DFT results

formula	system	theory	atomic volume [Å³ per atom]	measured
spinel LiTi2O4	under biaxial strain of +1.5% in the (001) plane	DFT (PBEsol)	10.6	unstrained LiTi2O4 (Fd-3m): volume = 10.55 Å³/atom (diffraction)